DFT results

formula  symmetry  case  method  computed min. direct gap [eV]  measured
Ta2O5  No. 12  initial structure: C2  GGA-PBE  3.374  Ta2O5 (Amm2): band gap 4.0 eV (powder, diffuse reflectance)
Ge3SO6  No. 11  -  rev-vdW-DF2  3.298  -
HfSnO4  No. 31  -  HSE06@PBE  3.752  -
HP3-SiS2  -  with the lattice vectors of GeS2  HSEsol  4.276  -